Simulation summary

orthorhombic GeO2 in Pbcn
functional: HSE06
computed direct band gap: 4.01 eV
experiment: GeO2 (rutile, P42/mnm): band gap 4.68 eV (10 K, optical absorption)

hexagonal titanium chromium boride (Ti8CrB18) in P6/mmm, O in an interstitial position (O_i)
functional: r²SCAN
binding energy of a single interstitial O atom: -2.13 eV
volume occupied by a single inserted O atom: 11.5 Å3
net cell magnetic moment change ΔM for one added O atom: 0.32 μB

inverse perovskite Ba3SiO, H in an interstitial position (H_i)
functional: r2SCAN, against HSE06's band edges
formation energy of interstitial H⁺ with the Fermi level at the valence band maximum: 0.04 eV

orthorhombic molybdenum phosphide (MoP2) in Cmc21
functional: r²SCAN
modulus of rigidity (G): 135 GPa
Young modulus: 325 GPa